DFT results

| Compound | Space group | System | Functional | Result | measured |
|---|---|---|---|---|---|
| Fe$_{2}$SiP | Pmc2$_{1}$, orthorhombic | - | GGA-PBE | density of states within about 0.4 eV of the Fermi level 0.717 states/eV per atom | - |
| Bi$_{2}$Mg$_{2}$Ca | P$\bar{3}$m1, trigonal | - | GGA-PBE | hole mass (harmonic mean over directions) 0.093 m_e | hole mass 0.46 m_e (single crystal, density-of-states mass from room-temperature Seebeck and Hall data) |
| BiSrBa$_{3}$Sb | Pmmm, orthorhombic | 2 + 2 superlattice | r²SCAN | density of states within about 0.4 eV of the Fermi level 0.447 states/eV per atom | - |
| ordered In$_{0.5}$Ga$_{0.5}$Se$_{0.5}$Te$_{0.5}$ | - | two-dimensional crystal, two layers, turned 180°, Te over a hollow | r2SCAN+D3(BJ) | calculated band gap 1.45 eV | - |